Simulation summary

crystal & space group & system & measured & functional & remark & result \\
\hline
trigonal TiHf$_2$GeC$_4$ & P3m1 & - & - & PBEsol & doubtful & mean electronic relative permittivity 14.16; long-wavelength refractive index (mean over directions) 3.764 \\
NaAlPH & P63mc & at 10 GPa & - & AK13 & - & mean electronic relative permittivity 4.707; long-wavelength refractive index (mean over directions) 2.170; birefringence (extraordinary less ordinary index) -0.393 \\
orthorhombic InRb$_3$P$_2$ & Ibam & - & - & r2SCAN & doubtful & mean electronic relative permittivity 5.928; long-wavelength refractive index (mean over directions) 2.435 \\
Sr2TaNbO7 & Cm & - & - & PBEsol & - & mean electronic relative permittivity 3.390; long-wavelength refractive index (mean over directions) 1.841 \\
orthorhombic NbMg$_2$N$_3$ & Cmcm & - & - & PBEsol & - & mean electronic relative permittivity 6.769; long-wavelength refractive index (mean over directions) 2.602 \\
scheelite-type LuVO4 & I41/a & - & - & r2SCAN & - & mean electronic relative permittivity 4.844; long-wavelength refractive index (mean over directions) 2.201; birefringence (extraordinary less ordinary index) -0.116 \\
rhombohedral BiCaBaSbO$_6$ & R3 & - & - & PBEsol & - & mean electronic relative permittivity 5.301; long-wavelength refractive index (mean over directions) 2.302; birefringence (extraordinary less ordinary index) -0.101 \\
monoclinic PbThRb$_2$S$_4$ & P2/m & - & - & PBEsol & - & mean electronic relative permittivity 5.606; long-wavelength refractive index (mean over directions) 2.368 \\
orthorhombic Sn$_2$ZrHfO$_8$ & Immm & - & - & r2SCAN & - & mean electronic relative permittivity 4.248; long-wavelength refractive index (mean over directions) 2.061 \\
HfSe2I2 & C2/m & - & - & GAM & doubtful & mean electronic relative permittivity 6.189; long-wavelength refractive index (mean over directions) 2.488 \\
monoclinic InScSe$_3$ & P2$_1$/m & - & - & PBEsol & doubtful & mean electronic relative permittivity 8.270; long-wavelength refractive index (mean over directions) 2.876 \\
monoclinic Hf$_3$Mg$_2$GeO$_{10}$ & Cm & - & - & r2SCAN & - & mean electronic relative permittivity 3.587; long-wavelength refractive index (mean over directions) 1.894 \\
RbKAu2SeS & Amm2 & - & - & r2SCAN & - & mean electronic relative permittivity 4.349; long-wavelength refractive index (mean over directions) 2.085 \\
monoclinic BiScO$_3$ & C2/m & - & - & r2SCAN & - & mean electronic relative permittivity 5.213; long-wavelength refractive index (mean over directions) 2.283 \\
trigonal Al$_2$In$_2$P$_3$As & P3m1 & - & - & PBEsol & doubtful & mean electronic relative permittivity 9.922; long-wavelength refractive index (mean over directions) 3.150 \\
orthorhombic tantalum(V) oxide & Cmmm & under biaxial strain of +2.4% in the (010) plane, other dimensions fixed & unstrained Ta2O5 (phase not stated): electronic permittivity = 4.84 (from refractive index squared), refractive index = 2.28 (at 400 nm) & LDA & - & mean electronic relative permittivity 5.754; long-wavelength refractive index (mean over directions) 2.399 \\
CuInGeS4 & I-4 & +1% biaxial strain in the (100) plane & - & PBEsol & doubtful & mean electronic relative permittivity 7.898; long-wavelength refractive index (mean over directions) 2.810 \\
trigonal ordered CdSe$_{0.5}$Te$_{0.5}$ & P3m1 & - & - & r2SCAN+D3(BJ) & doubtful & mean electronic relative permittivity 6.999; long-wavelength refractive index (mean over directions) 2.646 \\
monoclinic ScSO & Cm & - & - & r2SCAN & - & mean electronic relative permittivity 6.359; long-wavelength refractive index (mean over directions) 2.522 \\
α-Ga2O3 & R-3c & - & electronic permittivity = 3.69 (α, corundum); Ga2O3 (R-3c): refractive index = 2.01 (film, 269 nm, at 633 nm, spectroscopic ellipsometry) & HLE16 & - & mean electronic relative permittivity 3.667; long-wavelength refractive index (mean over directions) 1.915; birefringence (extraordinary less ordinary index) -0.021 \\
orthorhombic Cu$_2$Cs$_2$Cl$_2$IBr & Amm2 & - & - & r2SCAN+D4 & - & mean electronic relative permittivity 3.560; long-wavelength refractive index (mean over directions) 1.887 \\
aluminium antimonide & - & biaxially strained by +1.5% in the (110) plane & unstrained AlSb (F-43m): refractive index = 3.18; unstrained AlSb (cubic, F-43m): electronic permittivity = 10.2 & PBEsol & doubtful & mean electronic relative permittivity 12.29; long-wavelength refractive index (mean over directions) 3.506 \\
MgCd3Hg2S6 & P3m1 & - & - & N12 & doubtful & mean electronic relative permittivity 6.605; long-wavelength refractive index (mean over directions) 2.570 \\
orthorhombic MgLi$_2$Br$_2$Cl$_2$ & Cmmm & - & - & r2SCAN & - & mean electronic relative permittivity 2.967; long-wavelength refractive index (mean over directions) 1.722 \\
orthorhombic Al$_3$Ga$_2$InP$_6$ & Pmm2 & - & - & PBEsol & doubtful & mean electronic relative permittivity 9.479; mean lattice thermal conductivity at 300 K 26.09 W/(m K); mean lattice thermal conductivity at 300 K with a single isotope of each element 26.45 W/(m K); long-wavelength refractive index (mean over directions) 3.079 \\
tetragonal InK$_3$Br$_4$ & I4/mmm & biaxially strained by +1.2% in the (001) plane & - & PBEsol & - & mean electronic relative permittivity 3.471; long-wavelength refractive index (mean over directions) 1.863 \\
BaSrCaWO6 & Cm & - & - & AM05 & - & mean electronic relative permittivity 4.414; long-wavelength refractive index (mean over directions) 2.101 \\
zinc-blende gallium(III) nitride & F$\bar{4}$3m & - & electronic permittivity = 5.35 (zinc blende, single crystal, 300 K), refractive index = 2.5 (zincblende, at 413 nm) & PBEsol+D3(BJ) & - & mean electronic relative permittivity 5.909; long-wavelength refractive index (mean over directions) 2.431; birefringence (extraordinary less ordinary index) 0.000 \\
K2MgZn2Se4 & C2/m & - & - & r2SCAN & - & mean electronic relative permittivity 4.747; long-wavelength refractive index (mean over directions) 2.179 \\
rhombohedral HfAl$_2$MgO$_6$ & R3 & - & - & AM05 & - & mean electronic relative permittivity 3.743; long-wavelength refractive index (mean over directions) 1.935; birefringence (extraordinary less ordinary index) -0.047 \\
monoclinic Tl$_2$YLaS$_4$ & P2/m & - & - & r2SCAN & - & mean electronic relative permittivity 6.397; long-wavelength refractive index (mean over directions) 2.529 \\
Na2YScSe3S & #6 & - & - & r2SCAN+D3(BJ) & - & mean electronic relative permittivity 5.647; long-wavelength refractive index (mean over directions) 2.376 \\